Computed values

the (001) HfNb2Sb surface in Cmcm, No. 63 (5.3 Å thick) was studied in AM05 (remark: doubtful: it includes the strain energy of another functional's geometry), where its specific surface energy equals 2.0 J/m2.
Within r²SCAN+rVV10, ordered Hf0.5Ti0.5Ni in P2_1/m, No. 11 is found to have a V/N of 15 Å³ per atom.
Mg3NbCo8 in P3m1, No. 156 was studied in DFT (PBEsol), where its D(E) averaged from about 0.4 eV below to about 0.4 eV above EF equals 1.170 states/eV per atom, its electron spin polarization in an energy window around EF equals -38.67 % and its largest local magnetic moment (spin contribution) equals 1.268 μB.
Within DFT (PBEsol), the (10-11) surface of Fe2Sb3 in R-3c (5.2 Å film) is found to have an average distance from each atom to its closest neighbor of 2.532 Å, a film thickness t from the outermost nuclear positions of 4.201 Å and a smallest interatomic separation of 2.364 Å.
The neutral B self-interstitial in Nb5B2As in Fmmm, No. 69 (32 atoms per supercell, pure elements as reference) was studied in PET-OMAD-S (machine-learned potential), where its defect formation energy equals 1.7 eV.
The (110) surface of MgY2Te4 in C2/m (12.2 Å film) was studied in HSE06 hybrid DFT, where its E_vac − E_CBM equals 3.7 eV.
the (100) NaBeP surface in P4/nmm, No. 129 (7.5 Å thick) was studied in r²SCAN+D4, where its specific surface energy equals 0.7 J/m2.
In experiments on TeO3 (VF3-type rhombohedral (phase I, beta-TeO3), R-3c), the band gap is 3.25 eV (powder). TeO3 in C2/m, No. 12 was studied in GW (G₀W₀@PBEsol), where its calculated energy band gap equals 4.7 eV.